{"formula": "CaAl2SiGeO8", "sg": "P3", "xc": "r²SCAN+D3(BJ)-ATM", "volume [Å³/atom]": 13.1}
{"formula": "Si2S3", "sg": "R-3m", "xc": "r²SCAN+rVV10", "volume [Å³/atom]": 17.4}
{"formula": "NaInTe2", "sg": "I-42d", "xc": "r²SCAN", "volume [Å³/atom]": 38.4, "measured": "NaInTe2 (I4/mcm): volume = 31.53 Å³/atom (diffraction)"}
{"formula": "TaAu3", "sg": "P4/mmm", "xc": "r²SCAN", "volume [Å³/atom]": 17.4}
{"formula": "TaRhAl", "sg": "Imma", "xc": "GAM", "volume [Å³/atom]": 15.3}
{"formula": "ordered Hf0.5Ti0.5S2", "sg": "P-3m1", "case": "+2.4% biaxial strain in the (0001) plane", "xc": "rev-vdW-DF2", "volume [Å³/atom]": 21.4}
{"formula": "Sn2PtSe6", "sg": "P-31m", "case": "+0.75% biaxial strain in the (0001) plane", "xc": "LDA", "volume [Å³/atom]": 23.5}
{"formula": "silicon", "sg": "P21/m", "case": "at 6 GPa", "xc": "r²SCAN", "volume [Å³/atom]": 19.5, "measured": "Si (Fd-3m) at ambient pressure: volume = 20.02 Å³/atom (298 K, diffraction)"}
{"formula": "RbAuF6", "sg": "R-3m", "xc": "r²SCAN", "volume [Å³/atom]": 16.5}
{"formula": "TaVWRu", "sg": "P4mm", "xc": "GGA-PBEsol", "volume [Å³/atom]": 14.9}
{"formula": "zirconium monotelluride", "sg": "I41md", "xc": "MACE-MPA-0 (machine-learned potential)", "volume [Å³/atom]": 23.8, "measured": "ZrTe (P-6m2): volume = 23.63 Å³/atom (diffraction)"}
{"formula": "Au3Cu", "sg": "Pm-3m", "case": "-3% uniaxial strain along [111]", "xc": "GGA-PBEsol", "volume [Å³/atom]": 15.6, "measured": "unstrained Au3Cu (Pm-3m): volume = 15.76 Å³/atom (diffraction)"}
{"formula": "Pt3Cu2", "sg": "R-3m", "case": "at 8 GPa", "xc": "r²SCAN", "volume [Å³/atom]": 13.5}
{"formula": "Nb2Os3Sn2", "sg": "R3m", "xc": "B3LYP+SOC", "volume [Å³/atom]": 18.3}
{"formula": "CsTaOBr4", "sg": "C2", "xc": "SevenNet-0 (machine-learned potential)", "volume [Å³/atom]": 33.0}
{"formula": "Fr2SbIBr4", "sg": "I4mm", "xc": "PET-MAD-S 1.6 (machine-learned potential)", "volume [Å³/atom]": 43.4}
{"formula": "ordered Ba0.5Sr0.5Te", "sg": "R3m", "xc": "PET-MAD-S 1.6 (machine-learned potential)", "volume [Å³/atom]": 40.6}
{"formula": "H4SnN2F2", "sg": "C2/m", "xc": "LDA", "volume [Å³/atom]": 8.7, "measured": "volume = 9.46 Å³/atom (293 K, diffraction)"}
{"formula": "Li2MnSnSe4", "sg": "I-4", "case": "-1.5% biaxial strain in the (001) plane", "xc": "HSE", "volume [Å³/atom]": 25.4}
{"formula": "SnNbS3Se", "sg": "P3m1", "xc": "rVV10", "volume [Å³/atom]": 22.6}
{"formula": "chromium diarsenide", "sg": "C2/m", "case": "+1.5% uniaxial strain along [001]", "xc": "GGA-PBEsol", "volume [Å³/atom]": 14.9}
{"formula": "Ga2SiTe", "sg": "I-42d", "case": "-1% uniaxial strain along [001]", "xc": "GGA-PBEsol", "volume [Å³/atom]": 25.4}
{"formula": "CdZn4O5", "sg": "R3m", "case": "+3% biaxial strain in the (0001) plane", "xc": "MACE-MPA-0 (machine-learned potential)", "volume [Å³/atom]": 13.7}
{"formula": "TaMo4N5", "sg": "Amm2", "xc": "r²SCAN", "volume [Å³/atom]": 10.2}